First-principles data

rocksalt HfC (space group Fm-3m), under 4 GPa | GGA-PBEsol | V/N 12.0 Å³/atom
GaAlN2 (space group R3m), +0.5% strain applied along the [1-100] axis | HSE06@PBE | calculated smallest direct gap 3.970 eV
rocksalt YS | r²SCAN | V/N 21.1 Å³/atom [measured: volume 20.65 Å³/atom (diffraction)]
cooperite (PtS), -4.5% biaxial strain parallel to (001) | r²SCAN | cell parameter a 3.339 angstrom | unit-cell parameter c 6.344 angstrom | ρ_calc 10.66 g/cm³ | nearest-neighbor distance averaged over all atoms 2.303 angstrom | smallest first-neighbour distance of sulfur 2.303 angstrom | distance from sulfur to the furthest atom in its first coordination sphere 2.303 angstrom [measured: unstrained PtS (cooperite, P42/mmc): density 10.254 g/cm³ (298 K, X-ray diffraction); unstrained PtS (cooperite, tetragonal, P42/mmc): a = 3.47, c = 6.11 Å]
TiS2 (space group I41/amd) | GGA-PBEsol | shear modulus (VRH average) 45.37 GPa | VRH Young's modulus 108.1 GPa | stiffness matrix element C11 219.8 GPa | stiffness matrix element C12 30.61 GPa | stiffness matrix element C13 15.21 GPa | stiffness matrix element C33 60.94 GPa
cubic TiC | AM05 | density of states within about 0.2 eV of the Fermi energy 0.150 states/eV per atom | average Fermi velocity 5.653 10⁵ m/s
rocksalt SrTe | PBE0@PBE | calculated energy band gap 3.08 eV [measured: smallest direct gap 3.6 eV (optical spectroscopy)]
anti-CdCl2-type Cs2O, under 3 GPa | PET-OMAD-S (machine-learned potential) | shear modulus (VRH average) 17.42 GPa | VRH Young's modulus 43.04 GPa | stiffness matrix element C11 42.56 GPa | stiffness matrix element C12 14.73 GPa | stiffness matrix element C13 18.85 GPa | stiffness matrix element C33 58.13 GPa
Cs2AgBiCl6 double perovskite, under 4 GPa | MS2 | electron effective mass m* 0.38 m_e
AgAl3 (space group Cmmm) | PET-OMat-S (machine-learned potential) | V/N 16.8 Å³/atom
HfTa2C3 (space group I4/mmm) | GGA-PBEsol | intrinsic resistivity at 300 K 17.9 μΩ·cm
rocksalt SnSb (space group Fm-3m) | GGA-PBE | density of states within about 0.4 eV of the Fermi energy 0.518 states/eV per atom